AgGaSi2P4 (I-4) by r2SCAN+rVV10 => energy of formation -0.25 eV per atom
Na2AgAl3Se6 (C2/c) by HSE06 => calculated band gap 2.92 eV
Rb2BaPb2UO9 (P-3c1), temperature: 300 by r2SCAN => lattice thermal conductivity in its best direction at 300 K by the Boltzmann equation in r2SCAN 3.08 W/(m K), mean lattice thermal conductivity with one isotope of each element at 300 K by the Boltzmann equation in r2SCAN 3.01 W/(m K), share of the heat-carrying phonons' scattering that is by four-phonon collisions at 300 K by the Boltzmann equation in r2SCAN 9.8 %, free path beyond which half of the heat is carried at 300 K by the Boltzmann equation in r2SCAN 17.6 nm, lattice thermal conductivity along a at 300 K by the Boltzmann equation in r2SCAN 2.92 W/(m K), lattice thermal conductivity along b at 300 K by the Boltzmann equation in r2SCAN 2.92 W/(m K)
RbSr10SnSb9 (Iba2) by r2SCANh => calculated least direct gap 1.33 eV, density 4.90 g/cm³, energy above competing phases 10 meV/atom
OF2 (Aea2), (111) surface by r2SCAN => surface energy 0.03 J/m²
Au3In2Ga (Cmcm) by r2SCAN => net moment 0.00 μB per atom
Li2SiAs2 (Fdd2), carriers: both by HSE06 with spin-orbit coupling where it matters, at 300 K => density-of-states mass of the electrons in HSE06 1.10 mₑ, density-of-states mass of the holes in HSE06 0.58 mₑ
hexagonal PtPb by r2SCAN => volume 22.4 Å³ per atom [observed: volume = 21.49 Å³/atom (diffraction)]